Computed values

HgZnS2 (space group Pmn21)
functional: HSE
remark: doubtful
hole effective mass (harmonic mean over directions): 0.365 m_0

GaZn₃Ag₁₂ (space group P4/mmm), neutral Cᵢ, 32-atom cell
functional: GGA-PBEsol
remark: doubtful
electronic DOS in a window of about ±0.4 eV centered on the Fermi energy: 0.261 states/eV per atom

SnSc₃ (space group Pm3̄m)
functional: SCAN
V/N: 22.8 Å3/atom

Ru₃Co₅Zr₆Mg₂ (space group Pm)
functional: GGA-PBEsol
total magnetic moment per atom: 0.06 μB/atom

TaV3O10 (space group P-4m2), N substituting for O (next to 1 V), 10% N
functional: CAM-B3LYP
computed energy gap between occupied and unoccupied states: 4.269 eV
total spin moment per cell: 1 Bohr magnetons
highest spin moment of any atom: 0.768 Bohr magnetons

GeSiO₄ (space group P4̄2₁m), neutral V(O) (next to 1 Ge and 2 Si), 24-atom cell
functional: GGA-PBEsol
computed largest eigenvalue gap in the neighborhood of the Fermi level: 2.373 eV
computed energy gap between occupied and unoccupied states: 2.373 eV

Sn₄Zn₃AgCa₂ (space group C222), Ga(Sn) (site 2 of 3), 1 in 12
functional: SevenNet-l3i5 (machine-learned potential)
ΔE_sub: -0.20 eV

Pd₅Pt(010) surface (space group C2/m), 12.4 Å film
functional: HSE
computed band-gap energy: 0.00 eV

Zr₂N₂Te (space group P3̄m1)
functional: PET-OMAD-S (machine-learned potential)
V/N: 16.4 Å3/atom

ZnLa₃N(112̄0) surface (space group R3̄c), 7.0 Å film
functional: r²SCAN
average nearest-neighbor distance: 2.529 angstrom
film thickness t from the outermost nuclear positions: 5.800 angstrom
min. internuclear distance: 2.209 angstrom

Ga₂BaSi₂(100) surface (space group Cmcm), 4.3 Å film
functional: LDA
remark: doubtful: it includes the strain energy of another functional's geometry
surface energy per unit area: 0.90 J/m²

NaBiW2O8 (space group C2/m)
functional: MACE-MPA-0 (machine-learned potential)
V/N: 14.3 Å3/atom

Bi₂Se₂Te(100) surface (space group Immm), 12.7 Å film
functional: HSE12s
computed band-gap energy: 1.38 eV
observed: bulk Bi2Se2Te (alloy, R-3m): band gap 0.25 eV (ARPES at 10-80 K)

ZrHf₂Mg₂ (space group I4/mmm), neutral V(Zr), 25-atom cell, from the pure elements
functional: r²SCAN
formation enthalpy: 3.05 eV

BiAl₂SbO₈ (space group Cmmm), Ga(Al), 1 in 4
functional: r²SCAN
a-axis lattice constant: 6.399 angstrom
lattice parameter b: 6.523 angstrom
c: 6.221 angstrom
⟨d_NN⟩ (dopant site, 6-fold coordination): 1.987 angstrom
relative change in volume per atom: 1.434 %

Si11C (space group P-4m2), P substituting for Si (site 4 of 6), 1 in 44
functional: GGA-PBEsol
ΔE_sub: -0.16 eV

ZnLa₃O₆ (space group Cmc2₁), Al(Zn), 1 in 4
functional: PET-OMAD-S (machine-learned potential)
ΔE_sub: -6.42 eV

Cu2InSn (space group Pmmn)
functional: SevenNet-l3i5 (machine-learned potential)
ΔH_f: 0.01 eV atom⁻¹

SrBaLi₂Sb₂(112̄0) surface (space group P3̄m1), 9.7 Å film
functional: r²SCAN
electron affinity: 2.09 eV

Au5Sn (space group R32), Co substituting for Sn, 1 in 4
functional: HSE12
remark: doubtful
electronic DOS in a window of about ±0.4 eV centered on the Fermi energy: 0.271 states/eV per atom

alpha-CdP₂, Sc(Cd), 1 in 16
functional: r²SCAN
computed largest eigenvalue gap in the neighborhood of the Fermi level: 1.067 eV
computed energy gap between occupied and unoccupied states: 0.292 eV
observed: undoped CdP2 (P43212): band gap 2.02 eV (single crystal, 293 K)

Nb₂HfCN₂(100) surface (space group I4mm), 9.4 Å film
functional: HISS
electronic DOS in a window of about ±0.2 eV centered on the Fermi energy: 0.228 states/eV per atom

SnSi₅C₆ (space group P4̄m2), neutral Hᵢ, 48-atom cell
functional: r²SCAN
computed largest eigenvalue gap in the neighborhood of the Fermi level: 1.171 eV
computed energy gap between occupied and unoccupied states: 0.000 eV

Hg₂BeTe₃(100) surface (space group Cmc2₁), 13.1 Å film
functional: LDA
electron affinity: 4.23 eV

ReO₃(101̄0) surface (space group P6/mmm), 9.3 Å film
functional: LDA
computed band-gap energy: 0.00 eV
observed: bulk ReO3 (phase not stated): band gap 0 eV (metallic, no gap)

fcc Tm(001) surface, 7.5 Å film
functional: r²SCAN
computed band-gap energy: 0.00 eV
observed: bulk Tm (phase not stated): band gap 0 eV (metallic, no gap)

La2CoAuC (space group P4/mmm)
functional: HSE
elastic constant C33: 286.7 GPa
elastic constant C44: 22.24 GPa
isotropic Poisson ratio (VRH): 0.320
isotropic aggregate V_P: 4.231 km s⁻¹
polycrystalline transverse sound velocity: 2.179 km s⁻¹
θ_D^el: 264.0 K

Sc₅O₂ (space group P1̄), substitutional vanadium impurity at the Sc site (site 3 of 3), 1 in 20
functional: PET-OMAD-S (machine-learned potential)
ΔE_sub: 1.37 eV

TiCoAgAl (space group P4mm), (110) surface, 8.0 Å film
functional: r²SCAN
average nearest-neighbor distance: 2.482 angstrom
film thickness t from the outermost nuclear positions: 6.257 angstrom
min. internuclear distance: 2.314 angstrom

RuVBaO₆ (space group P312)
functional: HSE
remark: not the ground state
ΔH_f: -2.02 eV atom⁻¹

ZnAg₂SiO₄ (space group Pc), Ru(Ag) (site 2 of 2), 12.5% Ru
functional: HSE
computed largest eigenvalue gap in the neighborhood of the Fermi level: 0.574 eV
computed energy gap between occupied and unoccupied states: 0.357 eV
total spin moment per cell: 3.001 Bohr magnetons
highest spin moment of any atom: 2.463 Bohr magnetons

Al₂Fe₃(010) surface (space group Fdd2), 12.3 Å film
functional: HSE
remark: doubtful: the cells may differ in a second way, such as a distortion that only some of them made, so their differences needn't come from the stated change
work function: 4.39 eV